Compound & Symmetry & Method & Result & expt. \\
\hline
chalcopyrite CuGaS2 & - & r²SCAN & volume 19 Å³/atom & volume 18.75 Å³/atom (diffraction) \\
Li1 Na2 O4 P1 & Pc & QSGW with the vertex & band gap by QSGW with the vertex 9.76 eV; least direct gap by QSGW with the vertex 9.87 eV & - \\
ordered VBr0.5Cl3.5 & Pm & r²SCAN+U+rVV10 & computed least direct gap 0.83 eV & - \\
quadruple perovskite LuCu3Fe4O12 & - & r²SCAN+U & net magnetic moment 0.0 μB/atom & - \\
Gd3Co8B6 & Fmmm & r²SCAN & computed band gap 0.0 eV & - \\
TiVRu2 intermetallic & Fm-3m & GGA-PBEsol & formation energy -0.5 eV/atom & - \\
magnesium aluminum oxide (Mg3Al2O6) & C2/m & r²SCAN+U & density 3.65 g/cm³ & - \\
lithium vanadium oxide (Li5V3O8) & C2/m & r²SCAN+U & volume 9 Å³/atom & - \\
monoclinic CuF2 & - & r²SCAN+rVV10 & computed band gap 1.3 eV & - \\
potassium palladium iodide (K2PdI5) & P4/mcc & HSE06 & computed band gap 0.0 eV & - \\
Li2Mn2OSe2 & I4/mmm & r²SCAN+rVV10 & volume 16 Å³/atom & - \\
MnIrZn intermetallic & I4mm & r²SCAN & largest atomic moment 3.71 μB; magnetisation 0.00 T; size of the spin polarisation at Fermi level 0.0 %; lead of parallel spins over the best other order -78.8 meV per magnetic atom & - \\
copper cadmium chloride (Cu2CdCl4) & I-4 & r²SCAN+rVV10 & volume 22 Å³/atom & - \\
rubidium cadmium arsenide (RbCdAs) & P63/mmc & HSEsol & volume 31 Å³/atom & - \\
γ-CsPbI3 & Pnma & r²SCAN+rVV10 & density 5.12 g/cm³; energy above competing phases 26 meV/atom; cohesive energy 2.82 eV/atom & - \\
KCuFeSe2 & I-4m2 & r²SCAN & volume 22 Å³/atom & - \\
zinc beryllium rhenium nitride (ZnBe3ReN5) & P21 & r²SCAN+rVV10 & density 5.98 g/cm³; cohesive energy 5.18 eV/atom & - \\
A-type Nd2O3 & - & r²SCAN & volume 15 Å³/atom & Nd2O3 (P321): volume 15.35 Å³/atom (diffraction) \\
Br1 Cs1 I2 Sn1 & Pnma & r²SCAN+rVV10 & computed least direct gap 0.78 eV & Br1 Cs1 I2 Sn1 (alloy, Pm-3m): band gap 1.37 eV (film, optical absorption onset) \\
C1 Ge3 Re2 Ta3 & P63/mcm & r²SCAN & density 14.78 g/cm³; energy above competing phases 202 meV/atom; cohesive energy 6.64 eV/atom; states at Fermi level 0.59 per eV per atom & - \\
Cs2 F5 O1 Ta1 & I4mm & r²SCAN & electronic permittivity by r2SCAN 2.21 & - \\
PbNiF6 & R-3 & r²SCAN & net magnetic moment 0.0 μB/atom & - \\
lithium beryllium niobium oxide (LiBeNbO3) & P3m1 & r²SCAN & net magnetic moment 0.0 μB/atom & - \\
B1 Cd2 K1 S4 & I-42m & r²SCAN+rVV10 & net magnetic moment 0.0 μB/atom & - \\
barium aluminum oxide (BaAl2O4) & I-4 & r²SCAN & density 3.80 g/cm³; energy above competing phases 55 meV/atom; cohesive energy 6.21 eV/atom & BaAl2O4 (P63): density 3.99 g/cm³ \\
Rh2PS3 & P21 & GGA-PBE & net magnetic moment 0.0 μB/atom & - \\
Cu3 O13 Si2 Te2 & P-1 & r²SCAN+D4 & volume 15 Å³/atom & - \\
1T-ZrS2 & P-3m1 & HSE06 & computed least direct gap 2.39 eV & - \\
rubidium sulfide (Rb2S) & Pnma & r²SCAN with spin-orbit coupling & band gap with spin-orbit coupling in r2SCAN 2.69 eV & - \\
Ba3Zr2S7 & I4/mmm & HSE06 & computed least direct gap 1.57 eV & Ba3Zr2S7 (P42/mnm): band gap 1.28 eV (single crystal, 295 K, photoluminescence peak) \\
TlInO2 & Ima2 & r²SCAN+rVV10 & formation energy -1.3 eV/atom & - \\
lead cobalt technetium oxide (PbCoTc2O6) & R3 & r²SCAN+U & net magnetic moment 0.3 μB/atom & - \\